Calculated properties

With MACE-MPA-0 (machine-learned potential), we obtain for Hg4SSe3 in Cm a G_H of 12.40 GPa, an aggregate Young's modulus Y (VRH) of 33.80 GPa, a Poisson's ratio (Voigt–Reuss–Hill average) of 0.363, a longitudinal sound velocity v_l (polycrystalline) of 2.793 km/s, a transverse wave speed c_T in a polycrystalline solid of 1.295 km/s and a Debye temperature from elastic constants of 139.6 K.

Calculations on Nb3WMo3 in R3m with PET-OMAD-S (machine-learned potential) yield a V/N of 16.7 Å³ per atom.

Experimentally, unstrained PtS2 (P-3m1) has a volume of 18.26 Å³/atom (diffraction). With MACE-MPA-0+D3(BJ) (machine-learned potential), we obtain for PtS2 in P-3m1 (-0.5% uniaxial strain parallel to [11-20]) (remark: doubtful: it relaxed to a cell whose proportions differ from the given one's by over 8%) a V/N of 18.3 Å³ per atom.

Calculations on Ge2ZrTiO6 in Amm2 with GGA-PBE (remark: doubtful) yield a CBM effective mass of 1.33 mₑ.

With GGA-PBEsol, we obtain for MoTiN2 in P4/mmm (on the lattice of ZrTiN2) a density of states within about 0.2 eV of the Fermi energy of 0.703 states/eV per atom and a mean Fermi speed of 4.778 10⁵ m/s.

Calculations on Zn2Hg2SeTe3 in Cm with GGA-PBE yield a V/N of 31.6 Å³ per atom.

Calculations on PdCrO3 in C2/c with PBE+U yield a V/N of 11.4 Å³ per atom.

Calculations on Ir3ZnN in Pm-3m with GGA-PBE yield a ΔE_f of 0.50 eV per atom.

In the lab, unstrained GeO2 (P42/mnm) shows a volume of 9.26 Å³/atom (diffraction). With GGA-PBE, we obtain for tetragonal GeO2 (+0.8% uniaxial strain parallel to [100]) a V/N of 9.8 Å³ per atom.

Calculations on Cs2Tl2MnO4 in P21/m with PBE+U yield an a of 6.190 Å, a unit-cell edge length b of 6.193 Å, a c of 11.32 Å and an angle between the a and c axes of the conventional cell of 101.9 degrees.

With r²SCAN, we obtain for Pd4SiGe3 in Pm a shortest Ge–neighbor distance in the first coordination shell of 2.498 Å and a maximum distance from Ge to its first-shell neighbors of 2.912 Å.

Measurements on unstrained ScPb2NbO6 (alloy, Pm-3m) find a band gap of 3.2 eV (optical absorption edge). Calculations on ScPb2NbO6 in Amm2 (-2% biaxial strain in the (001) plane) with PBE0 yield a calculated minimum vertical band gap of 4.499 eV.

Calculations on CsLaMoO5 in P4/nmm with PET-MAD-S 1.6 (machine-learned potential) yield a V/N of 18.9 Å³ per atom.

Calculations on AlB2P3 in P3m1 (+1% uniaxial strain along [0001]) with PET-OMAD-S (machine-learned potential) yield an energy difference ΔE with respect to the unstrained lattice of 1.220 meV per atom and a uniaxial stress σ (positive in tension) of 2.679 GPa.

With GGA-PBEsol, we obtain for HfZr2SiO8 in I-42m a V/N of 10.5 Å³ per atom.

With PET-OMat-S (machine-learned potential), we obtain for a two-dimensional crystal of NiCl2 (remark: without LO-TO splitting) a highest Γ-point phonon frequency of 263 cm⁻¹.

Calculations on Ag2PdSn in Pm (-2% uniaxial strain along [001]) with GGA-PBE yield a density of states within about 0.2 eV of the Fermi energy of 0.384 states/eV per atom, an energy difference ΔE with respect to the unstrained lattice of 1.916 meV per atom and a uniaxial stress σ (positive in tension) of -1.717 GPa.

Experimentally, GaS (P63/mmc) has a volume of 21.57 Å³/atom (diffraction). Calculations on beta-GaS in P63/mmc with LDA yield a V/N of 20.7 Å³ per atom.

With PET-OMat-S+D3(BJ) (machine-learned potential), we obtain for NaCl in P63/mmc (wurtzite starting geometry) a ΔE relative to the B1 phase of 76.40 meV per atom.

In the lab, Pt3Mn (Pm-3m) shows a volume of 14.80 Å³/atom (diffraction). With GGA-PBEsol, we obtain for L12 Pt3Mn in Pm-3m a V/N of 14.5 Å³ per atom.

With HSE03, we obtain for Al2B3N3P2 in Cm (5 GPa) a calculated band gap of 1.33 eV.

With optB88-vdW, we obtain for Pt2SSe3 in P3m1 (remark: doubtful: it includes the strain energy of another functional's geometry) a ΔE_f of -0.37 eV per atom.

Calculations on La2RuAlO6 in I4/m (ε_biax = +1% in the (001) plane) with LDA yield a magnetization M of 0.10 μ_B/atom.

Calculations on HgSnS2 in P4mm with HSE03 yield a calculated band gap of 0.00 eV.